Simulation summary

Within PBEsol, Sc2Zr2Cd [I4/mmm] (remark: without LO-TO splitting) is found to have a highest optical phonon frequency at Γ of 205 cm⁻¹. CdSn2As2 [R-3m] was studied in LDA (remark: without LO-TO splitting), where its highest optical phonon frequency at Γ equals 180 cm⁻¹. Within rVV10, Ge2ScSbSe5 [R3m] (remark: doubtful: differences from other cells or methods may come from unequal k-meshes, smearings or other settings; without LO-TO splitting) is found to have a highest optical phonon frequency at Γ of 250 cm⁻¹. HfTi2SiC4 [P3m1] (+0.8% biaxial strain in the (0001) plane) was studied in r2SCAN+D3(BJ)-ATM (remark: without LO-TO splitting), where its highest optical phonon frequency at Γ equals 829 cm⁻¹. Within GFN1-xTB (tight binding), ZrSe3 [P2_1/m] (+1.5% biaxial strain in the (001) plane) (remark: without LO-TO splitting) is found to have a highest optical phonon frequency at Γ of 254 cm⁻¹. In the lab, unstrained ZrSe3 (P21/m) shows a highest zone-centre phonon of 302 cm⁻¹ (298 K, Ag mode, Raman). magnesite (MgCO3) was studied in PBEsol (remark: without LO-TO splitting), where its highest optical phonon frequency at Γ equals 1448 cm⁻¹. In the lab, MgCO3 (R-3c) shows a highest zone-centre phonon of 1446 cm⁻¹ (single crystal, Raman). BaCu2O2 [I41/amd] was studied in r2SCAN (remark: without LO-TO splitting), where its highest optical phonon frequency at Γ equals 612 cm⁻¹. Within HSE06, Sc6As2PSe3 [C2/m] (+2.4% uniaxial strain along [100]) (remark: without LO-TO splitting) is found to have a highest optical phonon frequency at Γ of 309 cm⁻¹.